Computed values

## tetragonal SrMgSe₂ (P4/mmm, No. 123)
LDA results
mean atomic volume: 25.0 A^3/atom

## orthorhombic ordered Sn₀.₂₅Si₀.₂₅Ge₀.₅ (Pmn2₁, No. 31)
PBEsol results
mean atomic volume: 24.6 A^3/atom

## spinel GeFe₂O₄
MACE-MPA-0 (machine-learned potential) results
mean atomic volume: 11.3 A^3/atom
measured: volume = 10.63 Å³/atom (diffraction)

## monoclinic ordered Al₁.₅Ga₀.₅O₃ (Cm, No. 8)
PBE results
mean atomic volume: 10.0 A^3/atom

## monoclinic Bi₂Sb₂Se₃Te₃ (Cm, No. 8)
PBE+D3(BJ) results
mean atomic volume: 29.8 A^3/atom

## Zr2TiGeO8 (Pmmm)
MACE-MPA-0 (machine-learned potential) results
mean atomic volume: 11.8 A^3/atom

## hexagonal LuS (P6₃/mmc, No. 194)
MACE-MPA-0 (machine-learned potential) results
mean atomic volume: 20.5 A^3/atom
measured: LuS (Fm-3m): volume = 19.12 Å³/atom (diffraction)

## zinc-blende SiC
non-SCC DFTB+LJ (tight binding) results
mean atomic volume: 11.4 A^3/atom
measured: volume = 10.35 Å³/atom (diffraction)